First-principles data

At the GGA-PBEsol level, CdSe (space group R3m) shows an average volume per atom of 28.3 Å^3/atom. Experimentally, CdSe (P63mc) has a volume of 28.05 Å³/atom (diffraction).
According to GGA-PBEsol, Cr2Co3 (space group I4/mmm) (at 10 GPa) has a volume strain εV of -3.221 %.
At the r²SCAN level, BaAlAsPO8 (space group P3m1) (+1.8% [1-100]/[0001] shear strain) shows a mean nearest-neighbour distance of 1.727 Å, a shortest center-to-vertex distance in the As coordination polyhedron of 1.662 Å and a longest center-to-vertex distance in the As coordination polyhedron of 1.673 Å.
At the HSE level, B3 BeS (+2% biaxial strain in (001), no Poisson relaxation) shows a mean nearest-neighbour distance of 2.129 Å, a shortest center-to-vertex distance in the S coordination polyhedron of 2.129 Å and a longest center-to-vertex distance in the S coordination polyhedron of 2.129 Å.
According to r²SCAN, InF3 (space group R-3c) ((0001) in-plane biaxial strain of -1%) (remark: doubtful: the pseudopotential, basis or grid may have caused an error) has an average volume per atom of 14.4 Å^3/atom. As measured, unstrained InF3 (R-3c) has a volume of 15.19 Å³/atom (diffraction).
At the AM05 level, HfNi2Ru4Zn (space group Amm2) ((001) in-plane biaxial strain of -0.75%) shows a near-Fermi-level density of states (DOS, window half-width ≈ 0.2 eV) of 0.935 states/eV per atom.
According to GGA-PBEsol, Ca2Fe2N3 (space group C2/m) has an a-axis lattice constant of 9.735 Å, a unit-cell parameter b of 3.229 Å, a length of lattice vector c of 5.536 Å, a crystal density of 4.642 g/cm3, a mean nearest-neighbour distance of 1.985 Å and a lattice angle β of the conventional cell of 106.0 deg.
At the MACE-MPA-0 (machine-learned potential) level, Ba2ZrPdO6 (space group Fm-3m) shows a ΔHf of -2.45 eV atom⁻¹.
At the SevenNet-0 (machine-learned potential) level, Lu2ScCuO6 (space group P-1) shows a ΔHf of -2.86 eV atom⁻¹.
At the HSE level, Y6WS12 (space group R-3) (-0.8% biaxial strain in the (0001) plane) shows a calculated Eg^dir of 1.469 eV, a harmonic mean of the directional hole effective masses of 0.610 m0, a strain energy Es of 1.256 meV atom⁻¹ and an average in-plane stress (σxx + σyy)/2 (tensile > 0) of -1.018 GPa.
At the PBEsol+SOC level, ZrWCoSi2 (space group I-4m2) shows a near-Fermi-level density of states (DOS, window half-width ≈ 0.2 eV) of 0.880 states/eV per atom, a maximum local spin moment of 0.829 μB and a maximum on-site orbital magnetic moment (absolute value) of 0.032 μB.
According to LDA, Nb3V (space group Cmcm) has a near-Fermi-level density of states (DOS, window half-width ≈ 0.2 eV) of 1.470 states/eV per atom.
According to PBEsol+DMFT, CrAs2 (space group Pnn2) has a largest paramagnetic-state d-shell local moment at long times of 2.639 μB and a largest instantaneous d-shell magnetic moment of 3.011 μB.
According to HSE, LaInCu2Te4 (space group P2/m) (fixed YInCu2Te4 cell) has a calculated Eg^dir of 0.515 eV and a 50th-percentile optical transition energy of 3.568 eV.
According to r²SCAN0, CCl3F3Si (space group C2/m) has a calculated Eg^dir of 9.049 eV.
According to WC, Al2TaC2 (space group Immm) (external pressure of 1.5 GPa) has a near-Fermi-level density of states (DOS, window half-width ≈ 0.2 eV) of 0.420 states/eV per atom.
At the r²SCAN level, IrNiCu3Al5 (space group P4mm) (remark: doubtful) shows a polycrystalline longitudinal sound velocity of 5.700 km s⁻¹, a polycrystalline transverse sound velocity of 2.856 km s⁻¹ and an elastic Debye temperature θD of 407.9 K.
According to HSE, Mg3P2 (space group C2/m) (-2.4% biaxial strain in the (001) plane) has an a-axis lattice constant of 15.34 Å, a unit-cell parameter b of 3.891 Å, a length of lattice vector c of 9.770 Å, a crystal density of 2.338 g/cm3, a mean nearest-neighbour distance of 2.507 Å and a shortest center-to-vertex distance in the Mg coordination polyhedron of 2.428 Å. When unstrained Mg3P2 (anti-Mn2O3 type, Ia-3) is measured, the density is 2.06 g/cm³ (298 K).
At the RS-DDH level, WZ InP ((10-10) in-plane biaxial strain of -0.8%) shows a calculated Eg^dir of 1.274 eV. When InP (P63mc) is measured, the band gap is 1.42 eV (nanostructure, 300 K, photoluminescence).
At the GGA-PBEsol level, Li2Y2SiS6 (space group Cc) (remark: without LO-TO splitting) shows a highest-frequency Γ mode without LO–TO splitting of 536 cm-1.
According to TASK, HgAlSbS (space group R3m) has a CBM effective mass of 0.13 m0.
At the HSE level, TlC4O2F2 (space group P-1) (+1.5% uniaxial deformation along [010]) (remark: doubtful: it relaxed to a cell whose proportions differ from the given one's by over 8%) shows an average volume per atom of 14.9 Å^3/atom. Experimentally, unstrained TlC4O2F2 (P-1) has a volume of 13.59 Å³/atom (293 K, diffraction).
At the GGA-PBEsol level, α-Zn3P2 (space group P42/nmc) shows an average volume per atom of 17.8 Å^3/atom. When it is measured, the volume is 18.59 Å³/atom (diffraction).
According to TASK, Zr3Pt2NiSi3 (space group Imm2) has a calculated Eg^dir of 1.291 eV.
At the r²SCAN level, Sc2Mn4SiGeC2 (space group Amm2) shows a near-Fermi-level density of states (DOS, window half-width ≈ 0.2 eV) of 0.409 states/eV per atom, a spin polarization near the Fermi level of -14.24 % and a maximum local spin moment of 1.856 μB.
According to r²SCAN, LaMgGa4 (space group P6/mmm) has a crystal density of 5.991 g/cm3, a mean nearest-neighbour distance of 2.790 Å, an a-axis lattice constant of 4.525 Å, a length of lattice vector c of 6.910 Å and a ⟨d⟩ from the La site to its 14 NNs of 3.343 Å.
At the r²SCAN+D3(BJ) level, WNb2S6 (space group P-6m2) (at 1.5 GPa) shows an a-axis lattice constant of 3.258 Å, a length of lattice vector c of 18.31 Å, a crystal density of 5.546 g/cm3, a mean nearest-neighbour distance of 2.439 Å, a shortest center-to-vertex distance in the S coordination polyhedron of 2.422 Å and a longest center-to-vertex distance in the S coordination polyhedron of 2.455 Å.
At the r²SCAN level, FeIn12 (space group Im-3) shows a crystal density of 7.469 g/cm3, a mean nearest-neighbour distance of 3.074 Å, an a-axis lattice constant of 8.606 Å and a ⟨d⟩ from the In site to its 11 NNs of 3.212 Å.
At the r²SCAN level, MnFePd2 (space group I4/mmm) (fixed TiFePd2 cell) shows a net magnetic moment μ of 1.96 μB/atom.
According to rMS-RPBEl, La2Pt8P (space group Amm2) (+2.4% uniaxial strain along [100], other dimensions held) has a calculated band gap of 0.00 eV.
At the PET-OMat-S (machine-learned potential) level, UCu2Si2 (space group P4/nmm) shows a wavenumber of the lowest-lying optical phonon at the Brillouin zone centre (negative if imaginary) of 47.26 cm-1.
At the r²SCAN+rVV10 level, 6R-TaS2 shows a near-Fermi-level density of states (DOS, window half-width ≈ 0.2 eV) of 0.560 states/eV per atom.